Calculations on CaCuScS3 [P21/m] with HSEsol yield a calculated band gap of 1.32 eV. With DFT-r2SCAN, we obtain for ordered K0.5Li0.5F [C2/c, monoclinic] a mean atomic volume of 14.1 Å³/atom. Calculations on Mn2O3 [Cc] with r2SCAN+U yield a calculated minimum direct band gap of 0.09 eV. Experimentally, Mn2O3 (ζ, perovskite, P-1) has a band gap of 0.45 eV (direct). Calculations on Na2BeB2O5 [C2/c, monoclinic] with DFT-r2SCAN yield a mean atomic volume of 10.3 Å³/atom. In the lab, Na2BeB2O5 (C2/c) shows a volume of 10.51 Å³/atom (293 K, diffraction). With DFT-PBE, we obtain for Rb2PdC2 [P-3m1, trigonal] (compare: mixture) a volume per atom (PBE) of 27.34 Å³/atom and a PBE formation energy of 0.026 eV/atom. Measurements on it find a volume of 26.30 Å³/atom (diffraction). Calculations on FeGe2SbO8 [Pm, monoclinic] with r2SCAN+U yield a mean atomic volume of 10.3 Å³/atom. Calculations on KMgInSb2 [Pnma, orthorhombic] with r2SCAN+rVV10 yield an E_form of -0.50 eV/atom. With r2SCAN+U, we obtain for FeClF [P4_2/mmc, tetragonal] a net magnetic moment μ of 0.00 μB/atom. Calculations on Ba2HfSnO6 [P4/mmm, tetragonal] with DD-r2SCANH with spin-orbit coupling yield a difference between the lowest direct and fundamental band gaps (E_dir − Eg) in DD-r2SCANH of 0.09 eV. Calculations on CaGeIrO6 [P312, trigonal] with DFT-r2SCAN yield a crystallographic density Dx of 6.00 g/cm3 and an energy of cohesion of 5.06 eV/atom. With DFT-r2SCAN, we obtain for LaCuNb2O7 [P4/mmm] a net magnetic moment μ of 0.00 μB/atom. Calculations on ZrH3(BH4) [P-43m] with r2SCAN+D4 yield a crystallographic density Dx of 2.77 g/cm3 and a signed distance to the hull of all other phases (positive above) of 386 meV per atom. With DFT-r2SCAN, we obtain for LiLaCu2O4 [P4_2/mmc, tetragonal] a mean atomic volume of 11.8 Å³/atom. With DFT-HSE06, we obtain for GaAl(BO3)2 [P2/c, monoclinic] a net magnetic moment μ of 0.00 μB/atom. Calculations on MnSb2F12 [P-1, triclinic] with r2SCAN+U+rVV10 yield a crystallographic density Dx of 4.38 g/cm3 and a signed distance to the hull of all other phases (positive above) of -62 meV per atom. Calculations on CuAl [P-6m2, hexagonal] with DFT-r2SCAN yield a mean atomic volume of 13.3 Å³/atom. In the lab, CuAl (C2/m) shows a volume of 14.03 Å³/atom (diffraction). Calculations on LaIBr2 [Cmcm, orthorhombic] with r2SCAN+rVV10 yield a mean atomic volume of 32.4 Å³/atom. With r2SCAN+U, we obtain for Na2LaFeO6 [P2_1/m, monoclinic] a calculated band gap of 0.77 eV. With DFT-PBE, we obtain for silver telluride (Ag2Te) [Im-3m, cubic] a calculated minimum direct band gap of 2.33 eV. With r2SCAN+rVV10, we obtain for CsNaSn2Se5 [P-1] a mean atomic volume of 30.9 Å³/atom. Calculations on YTeI [C2/m, monoclinic] with DFT-HSE06 yield a calculated band gap of 1.75 eV. With r2SCAN+rVV10, we obtain for Ta2NiTe2 [C2/m, monoclinic] an E_form of -0.28 eV/atom. With DFT-r2SCAN, we obtain for NbSn2 [Fddd, orthorhombic] a modulus of rigidity (G) of 49 GPa and an E-modulus of 127 GPa. With r2SCAN+U, we obtain for Cs2NiF4 [P4/mmm] a mean atomic volume of 18.4 Å³/atom. With DFT-r2SCAN, we obtain for Ca4Cu2Mn9O24 [Cm, monoclinic] a mean atomic volume of 11.1 Å³/atom. With r2SCAN+U, we obtain for K3MoAsF5 [C2/m, monoclinic] a crystallographic density Dx of 3.18 g/cm3 and a signed distance to the hull of all other phases (positive above) of 120 meV per atom. Calculations on indium antimonide (InSb) [Pa-3, cubic] with DFT-PBEsol yield a net magnetic moment μ of 0.00 μB/atom. With DFT-r2SCAN, we obtain for B2 TiTc (species: Si) a −ΔE_rxn with Si(s) of 1.63 eV per Si atom and a relative mass increase Δm/m0 for the first Si uptake step of 19.3 %. Calculations on Cu4TiS4 [Cmc2_1, orthorhombic] with DFT-PBE yield a net magnetic moment μ of 0.00 μB/atom. Calculations on cesium zinc borate fluoride (CsZn2(BO3)F2) [R32, rhombohedral] with DFT-r2SCAN yield a crystallographic density Dx of 3.80 g/cm3, a signed distance to the hull of all other phases (positive above) of 14 meV per atom and an energy of cohesion of 4.61 eV/atom. Calculations on SrMnSn [P4/nmm] with DFT-r2SCAN yield a crystallographic density Dx of 5.15 g/cm3, a signed distance to the hull of all other phases (positive above) of -13 meV per atom and an energy of cohesion of 3.30 eV/atom. Calculations on Na2CoO3 [Cmcm] with DFT-r2SCAN yield a crystallographic density Dx of 2.98 g/cm3 and an energy of cohesion of 3.96 eV/atom.